compound & space group & experiment & method & volume [Å³/atom] \\
\hline
CdSnF6 & Pn-3 & CdSnF6 (R-3): volume 15.06 Å³/atom (diffraction) & r2SCAN+rVV10 & 15.8 \\
Ag2HgSnTe4 & Pmn2_1 & - & r2SCAN+rVV10 & 33.3 \\
ZnAs2O4 & P4_2/mbc & ZnAs2O4 (P21/c): volume 14.33 Å³/atom (diffraction) & r2SCAN+rVV10 & 14.0 \\
CaGeO3 perovskite & Pnma & volume 10.32 Å³/atom (diffraction) & DFT-r2SCAN & 10.4 \\
Cu3ZnAl2 & P-3m1 & - & DFT-r2SCAN & 12.7 \\
CsBa2La18Cu32Au6 & R-3m & - & DFT-r2SCAN & 23.3 \\
Zr2N2Te & P-3m1 & - & DFT-r2SCAN & 16.8 \\
Th4TiN5 & Pmmn & - & DFT-r2SCAN & 15.8 \\
Mg8Ge3SiO16 & P-4m2 & - & DFT-r2SCAN & 9.8 \\
Hf3Os2Tl & P4/mmm & - & DFT-r2SCAN & 19.1 \\
Pr3AsO6 & P2_1 & - & DFT-r2SCAN & 16.3 \\
ZrNb2N4 & P6_3/mmc & - & DFT-r2SCAN & 10.9 \\